First-principles data

r²SCAN run on Na₂ZnSnSe₄ (I4̄2m), at 4 GPa finished: computed smallest direct gap = 2.071 eV
rev-vdW-DF2 run on C₅H₅ClIN (P2₁/m) finished: computed smallest direct gap = 2.041 eV
r²SCAN run on SnGe₂O₄ (Pmc2₁) finished: computed smallest direct gap = 1.891 eV
HSE run on Ge₃Si (Pmma) finished: computed smallest direct gap = 1.202 eV
HSE06+D3 run on NbOBr₂ (C2) finished: computed smallest direct gap = 2.091 eV
HSE06+D3(BJ) run on orthorhombic HgO finished: computed smallest direct gap = 2.710 eV, median optical excitation energy = 6.870 eV
GAM run on MgCd₂ZnS₄ (P4̄2m), on the lattice of MgCd2ZnSe4 finished: computed smallest direct gap = 1.371 eV
HSE run on beta-PbO (Pbcm), at 1 GPa finished: computed smallest direct gap = 3.120 eV; vs observed: PbO (P4/nmm) at ambient pressure: smallest direct gap 2.84 eV (300 K, optical absorption)
LDA run on Al₂Te₅ (Cmc2₁), on the lattice of In2Te5 finished: computed smallest direct gap = 0.880 eV
mBEEF run on BaAg₂SnSe₄ (I4̄2m) finished: computed smallest direct gap = 1.198 eV
r²SCAN run on CaSb₄ (P2₁/c) finished: computed smallest direct gap = 0.722 eV
HSE run on CsPbI₃ (Cmcm), +0.8% biaxial strain in the (001) plane finished: computed smallest direct gap = 3.127 eV, median optical excitation energy = 5.478 eV
HSE06@PBE run on W4SeTe7 (Pm), +1.6% uniaxial strain along [100] finished: computed smallest direct gap = 1.155 eV
HSE run on half-Heusler YNiSb, +1.6% biaxial strain in the (001) plane finished: computed smallest direct gap = 1.405 eV
GW (G0W0@r2SCAN) run on C₅H₆N₂O₅ (P1̄) finished: computed smallest direct gap = 5.350 eV
B1WC run on In₅P₃As₂ (C2) finished: computed smallest direct gap = 0.911 eV; vs observed: In5P3As2 (alloy, F-43m): band gap 0.93 eV (film, 4 K, photoluminescence)
GW (G0W0@r2SCAN) run on BaBiSe₂F (P4/nmm), +1.5% uniaxial strain along [110], other dimensions held finished: computed smallest direct gap = 1.141 eV
HISS run on Li₄PtO₄ (I4/m) (remark: doubtful: it relaxed to a cell whose proportions differ from the given one's by over 8%) finished: computed smallest direct gap = 1.871 eV, polycrystalline shear modulus in the Voigt-Reuss-Hill approximation = 34.74 GPa, Young's modulus E in the Hill approximation = 89.98 GPa, second-order elastic constant C11 = 96.05 GPa, second-order elastic constant C12 = 48.01 GPa, second-order elastic constant C13 = 65.37 GPa
GGA-PBEsol run on SrY₂Se₄ (P2/m) finished: computed smallest direct gap = 1.091 eV
HSE run on NiGeO₃ (R3̄) (remark: doubtful: two programs disagree under PBEsol) finished: computed smallest direct gap = 4.986 eV
HSE run on PbHfS3 (R-3), +0.75% shear strain between [11-20] and [0001] finished: computed smallest direct gap = 2.492 eV, energy difference ΔE with respect to the unstrained lattice = 0.094 meV/atom, shear stress = 0.158 GPa
r²SCAN run on Li₂S (P6₃/mmc) finished: computed smallest direct gap = 4.161 eV
HSE run on LiAlSe₂ (R3m) finished: computed smallest direct gap = 1.730 eV; vs observed: LiAlSe2 (Pna21): band gap 3.6 eV (powder, optical band gap)
evGW0@PBEsol run on Zn₃P₂O₈ (P1̄) finished: computed smallest direct gap = 6.364 eV